First-principles data

| Crystal | Space group | System | Method | Remark | Highest Γ-point phonon frequency [cm⁻¹] | experiment |
|---|---|---|---|---|---|---|
| 1T-palladium ditelluride | - | -0.8% isotropic strain within the (0001) plane | PBEsol | without LO-TO splitting | 187 | - |
| cubic lutetium dihydride | - | - | vdW-DF-cx | without LO-TO splitting | 1246 | highest zone-centre phonon = 1200 cm⁻¹ (powder, Raman spectroscopy) |
| magnesite (magnesium carbonate) | - | -0.5% isotropic strain within the (0001) plane | PBEsol | without LO-TO splitting | 1452 | unstrained MgCO3 (R-3c): highest zone-centre phonon = 1446 cm⁻¹ (single crystal, Raman) |
| hcp silver | - | 3 GPa | PBEsol | without LO-TO splitting | 184 | - |
| rock-salt zirconium nitride | - | -1% isotropic strain within the (001) plane | r²SCAN | without LO-TO splitting | 515 | - |
| CsCl-type LiAg | - | +1% isotropic strain within the (110) plane | r²SCAN | without LO-TO splitting | 329 | - |
| AlB2N2P | I-4m2, no. 119 | - | SevenNet-0 (machine-learned potential) | doubtful: it relaxed to a cell whose proportions differ from the given one's by over 8%; without LO-TO splitting | 803 | - |
| wurtzite beryllium telluride | - | - | PBEsol | without LO-TO splitting | 510 | BeTe (F-43m): highest zone-centre phonon = 461 cm⁻¹ (film, Raman scattering) |
| B2AlAs3 | I-4m2, no. 119 | - | PET-OMAD-S (machine-learned potential) | without LO-TO splitting | 657 | - |
| zinc-blende AlAs | F-43m | -1.6% uniaxial strain along [001] | PBEsol | without LO-TO splitting | 356 | unstrained AlAs (zinc blende, F-43m): highest zone-centre phonon = 363 cm⁻¹ (Raman) |
| Ta2Mo2CN | I-4m2 | - | r²SCAN | without LO-TO splitting | 665 | - |
| LuTl3 intermetallic | Pm-3m, no. 221 | - | PET-OMAD-S (machine-learned potential) | without LO-TO splitting | 99 | - |